First-principles data

W2Re2S7Se (P3m1); PBE+D3(BJ); density of states N(E) averaged over approximately E_F ± 0.4 eV: 0.389 states/eV per atom
Na2CO3 (C2/m), +1% biaxial strain in the (010) plane; PBE; atomic volume: 12.2 Å³ per atom [experiment: unstrained Na2CO3 (C2/m): volume 11.39 Å³/atom (110 K, diffraction)]
FePt3Si4 (R3), on the lattice of FeCo3Si4; PBEsol; avg. NN distance r_NN: 2.259 Å; avg. NN distance at the Pt site (13 neighbors): 2.534 Å
VCoSi (F-43m), +1% uniaxial strain along [001]; PBE; computed bandgap energy: 0.53 eV
Ta10Ge3Si3 (Fmm2), +3% uniaxial strain along [001]; PBE; density of states N(E) averaged over approximately E_F ± 0.4 eV: 0.504 states/eV per atom; strain energy E_s: 13.26 meV atom⁻¹; axial stress under uniaxial loading (tensile positive): 8.559 GPa
CdAl2Se2Te2 (C2), +3% biaxial strain in the (001) plane; PW91; m_e*: 0.18 m₀
ZrTi3O8 (P-4m2); HSE06; computed E_g (direct): 3.729 eV
Al6P5As (P3m1); GFN1-xTB (tight binding); lowest zone-center optical phonon frequency (negative if imaginary): 47.59 cm-1
CaMgPI (R3m); PBE; cell length a: 4.170 Å; unit-cell edge length c: 21.77 Å; ρ: 3.378 g cm⁻³; avg. NN distance r_NN: 2.826 Å
Ta4Ti3C7 (Cm); SevenNet-0 (machine-learned potential); lowest zone-center optical phonon frequency (negative if imaginary): 83.65 cm-1
PdNiV (P4/nmm); PBE; net magnetization: 0.30 μB/atom
CrFeCl4 (Cm); rev-vdW-DF2; density of states N(E) averaged over approximately E_F ± 0.2 eV: 0.597 states/eV per atom; spin polarisation near the Fermi level: -51.55 %; maximum atom-resolved spin moment: 3.592 μ_B